Simulation summary

formula, space group, system, theory, result, measured
TiRh3, No. 221, -, DFT-PBEsol, volume 13.7 Å³/atom, volume 13.96 Å³/atom (diffraction)
ZrGe, No. 225, -, HISS+SOC, density of states within about 0.2 eV of the Fermi level 0.172 states/eV per atom; mean Fermi velocity 5.888 10⁵ m/s, -
Ti2RhPtSi2, No. 187, -, MS-PBEl, density of states within about 0.2 eV of the Fermi level 0.652 states/eV per atom, -
Gd3ZrO, No. 115, -1.5% uniaxial strain parallel to [001], DFT-PBEsol, magnetic moment 0.00 μB/atom, -